Calculated properties

LDA+U predicts that ScZnInO4 (No. 160) has a computed minimum direct energy gap of 2.016 eV.
GFN1-xTB (tight binding) gives NbWS3Se (No. 156) ((0001) in-plane biaxial strain of -0.8%) a density of electronic states g(E) within roughly 0.2 eV on either side of the Fermi level of 0.760 states/eV per atom, an energy difference ΔE with respect to the unstrained lattice of 1.122 meV atom⁻¹ and an average in-plane stress (σ_xx + σ_yy)/2 (tensile > 0) of -1.497 GPa.
DFT (PBE) gives Mn3Co9Si (No. 194) an E_f of 0.10 eV/atom.
DFT (PBE) predicts that fluorite-type Al2Cu (Fm-3m) has a volume per atom of 16.4 Å³ per atom. In the lab, Al2Cu (I4/mcm) shows a volume of 14.96 Å³/atom (diffraction).
DFT-LDA predicts that an isolated sheet of InS (+1.5% in-plane uniaxial strain perpendicular to the shortest lattice vector, other dimensions fixed) has a CBM effective mass of 0.22 m_0.
DFT-LDA predicts that ordered Hf0.5Zr0.25Ti0.25Si (No. 6) (remark: doubtful: it includes the strain energy of another functional's geometry) has an E_f of -0.91 eV/atom.
DFT (PBE) gives NiCu3 (No. 221) a G_H of 50.77 GPa, an isotropic Young's modulus in the Voigt–Reuss–Hill (VRH) scheme of 137.2 GPa, a stiffness matrix element C11 of 187.7 GPa, a stiffness matrix element C12 of 135.7 GPa, a stiffness matrix element C44 of 79.31 GPa and a polycrystalline Poisson's ratio ν (Hill average) of 0.351.
DFT (PBEsol) gives InPtZn (Imma) (-1.2% uniaxial strain along [001]) a volume per atom of 16.8 Å³ per atom.
rSCAN gives BiSi3 (No. 229) ((001) in-plane biaxial strain of +2%) a density of electronic states g(E) within roughly 0.2 eV on either side of the Fermi level of 0.539 states/eV per atom.
DFT (PBEsol) gives EuZn2Ge2 (P4/nmm) a largest single-site spin moment (m_max) of 6.547 μB.
DFT (r2SCAN) gives ordered Sc0.5In0.25Ga0.25N (No. 69) (remark: doubtful: it includes the strain energy of another functional's geometry) an E_f of -1.07 eV/atom.
DFT-LDA gives ScAs (F-43m) a volume per atom of 26.8 Å³ per atom. Experiment gives ScAs (Fm-3m) a volume of 20.39 Å³/atom (diffraction).